DFT results

* caesium hexafluorobismuthate (CsBiF6) (R-3), -1% biaxial strain in the (0001) plane: HSE06@PBE calculated lowest direct band-gap energy E_dir 5.091 eV
* K2Na2OI2 (I4/mmm), +3.6% biaxial strain in the (001) plane, other dimensions held: HSE06@PBE calculated lowest direct band-gap energy E_dir 2.927 eV
* Ga2AlN3 (P3m1), -1.5% uniaxial strain along [11-20]: PBE calculated lowest direct band-gap energy E_dir 2.564 eV [measured: Ga2AlN3 (alloy, P63mc): band gap 4.09 eV (film, photoluminescence peak)]
* anatase titanium(IV) oxide (I4_1/amd), +3% biaxial strain in the (100) plane: r²SCAN calculated lowest direct band-gap energy E_dir 2.834 eV [measured: unstrained TiO2 (anatase, I41/amd): smallest direct gap 3.5 eV]
* rutile-type manganous fluoride: r²SCANh calculated lowest direct band-gap energy E_dir 4.298 eV, maximum spin magnetic moment on a single atom 4.634 Bohr magnetons [measured: band gap 9.0 eV (rutile), ordered moment 5 μB (rutile, for Mn)]
* NaBiSn2O6 (P4mm), on the lattice of NaBiTi2O6: HSE06 calculated lowest direct band-gap energy E_dir 3.952 eV
* Pb3ZrTi2O9 (Pm): PBEsol calculated lowest direct band-gap energy E_dir 2.223 eV
* Al4SbAs3 (P-43m): HSE06@PBE calculated lowest direct band-gap energy E_dir 1.340 eV